Ti2PbBaO6 (I4mm, no. 107); G₀W₀@r2SCAN; calculated band gap by G0W0: 3.69 eV
Ba5(PO4)3F (P63/m); G₀W₀@r2SCAN; calculated band gap by G0W0: 8.23 eV
CdHgMg2Se4 (I-42m, no. 121); G₀W₀@r2SCAN; calculated band gap by G0W0: 2.38 eV
orthorhombic Ba2SiO4 (Pnma); G₀W₀@r2SCAN; calculated band gap by G0W0: 7.52 eV
Ta3Sb5O15 (Pnc2, no. 30); G₀W₀@r2SCAN; calculated band gap by G0W0: 3.62 eV
chalcopyrite AgAlSe2 (I-42d); G₀W₀@r2SCAN; calculated band gap by G0W0: 2.62 eV; vs lab value: band gap = 2.55 eV
Te4O9 (R-3, no. 148); G₀W₀@r2SCAN; calculated band gap by G0W0: 4.21 eV
TaBO4 (I41/amd); G₀W₀@r2SCAN; calculated band gap by G0W0: 5.68 eV
GaZnPS (R3m, no. 160); G₀W₀@r2SCAN; calculated band gap by G0W0: 3.02 eV
PdK2CsF5 (P4/mbm, no. 127); G₀W₀@r2SCAN; calculated band gap by G0W0: 6.43 eV
SiS2 (P63mc); G₀W₀@r2SCAN; calculated band gap by G0W0: 2.52 eV
HgNa2Te2 (Ibam, no. 72), atoms: as cut; G₀W₀@r2SCAN; calculated band gap by G0W0: 1.57 eV